First-principles data

CI₂Se₄ (Pna2₁, #33)
functional: HISS
calculated lowest direct band-gap energy E_dir: 2.801 eV
harmonic average of the effective mass of holes over crystal directions: 1.504 m₀

Ge₂SeTe (P2₁/m, #11)
functional: r²SCAN+rVV10
calculated lowest direct band-gap energy E_dir: 0.427 eV

Ag₂AlBSe₄ (I4̄, #82)
functional: HSE06
calculated lowest direct band-gap energy E_dir: 2.446 eV
harmonic average of the effective mass of holes over crystal directions: 0.739 m₀

Ba₂ZrTiO₆ (P4/mmm, #123)
functional: evGW0@PBEsol
calculated lowest direct band-gap energy E_dir: 4.096 eV
optical transition energy (median): 10.06 eV

AgCNSe (Pnnm, #58), -2.4% biaxial strain in the (010) plane
functional: HSE12
calculated lowest direct band-gap energy E_dir: 3.507 eV

HfTiPtS₆ (Cm, #8)
functional: HSE06
calculated lowest direct band-gap energy E_dir: 1.525 eV

Ca₃ZrTi₂O₉ (P3̄m1, #164)
functional: GW (G0W0@HSE06)
calculated lowest direct band-gap energy E_dir: 4.647 eV

C6H6N2O4S (Cc)
functional: TM
calculated lowest direct band-gap energy E_dir: 2.901 eV

ilmenite-type magnesium metagermanate (R3̄, #148), +1% uniaxial strain along [0001], other dimensions held
functional: r2SCAN
calculated lowest direct band-gap energy E_dir: 4.879 eV
lab value: unstrained MgGeO3 (Pbca): optical gap = 5.68 eV (polycrystal, 295 K, diffuse reflectance)

AgIn2F7 (R-3m)
functional: HSE06
remark: doubtful: two programs disagree under PBEsol
calculated lowest direct band-gap energy E_dir: 2.877 eV

MgCdZnHgTe4 (Pmm2), +2% uniaxial strain along [010], other dimensions held
functional: optB86b-vdW
calculated lowest direct band-gap energy E_dir: 0.490 eV

indium orthoniobate (P2/c, #13)
functional: DD-r²SCANH
calculated lowest direct band-gap energy E_dir: 5.510 eV

C₆H₁₀Cl₄N₄Pd (P1̄, #2), at 1.5 GPa
functional: r²SCAN+SOC
calculated lowest direct band-gap energy E_dir: 2.182 eV

PbCdSTe (R3m, #160), at 1 GPa
functional: vdW-DF-cx
remark: doubtful: the gap is so narrow that the bands may be crossed or inverted
calculated lowest direct band-gap energy E_dir: 0.574 eV

Ge₆Se₅Te (C2/m, #12), at 2 GPa
functional: HSE06
calculated lowest direct band-gap energy E_dir: 0.193 eV

C₂Br₃N (Cmc2₁, #36), at 3 GPa
functional: HSE06+D3
calculated lowest direct band-gap energy E_dir: 3.893 eV
harmonic average of the effective mass of holes over crystal directions: 1.210 m₀

CsAlTe2 (Immm), at 6 GPa
functional: HSE06
calculated lowest direct band-gap energy E_dir: 2.358 eV

Cu₂SnSeS₂ (Cc, #9)
functional: HSE06
calculated lowest direct band-gap energy E_dir: 0.567 eV
harmonic average of the effective mass of holes over crystal directions: 0.252 m₀

Hg2Mg2SSe3 (P3m1)
functional: SCAN0
calculated lowest direct band-gap energy E_dir: 1.934 eV

vacancy-ordered double perovskite Rb2SnCl6 (Fm-3m)
functional: GW (G0W0@PBE)
calculated lowest direct band-gap energy E_dir: 5.006 eV
lab value: optical gap = 4.42 eV (powder, diffuse reflectance)

ZnCdHg₄S₂Se₄ (Cm, #8)
functional: revPBE0
calculated lowest direct band-gap energy E_dir: 1.283 eV

SbInF₆ (R3̄, #148), -2.25% biaxial strain in the (0001) plane, other dimensions held
functional: HSE06
remark: doubtful: it relaxed to a cell whose proportions differ from the given one's by over 8%
calculated lowest direct band-gap energy E_dir: 4.811 eV
harmonic average of the effective mass of holes over crystal directions: 1.245 m₀
energy relative to the unstrained structure: 3.017 meV per atom
average in-plane normal stress (+ tensile, − compressive): -0.375 GPa

RbNaZnTe₂ (C2/c, #15)
functional: HSEsol
calculated lowest direct band-gap energy E_dir: 2.479 eV

NiGeO₂ (P1, #1), at 4 GPa
functional: SOGGA11-X
remark: doubtful
calculated lowest direct band-gap energy E_dir: 2.115 eV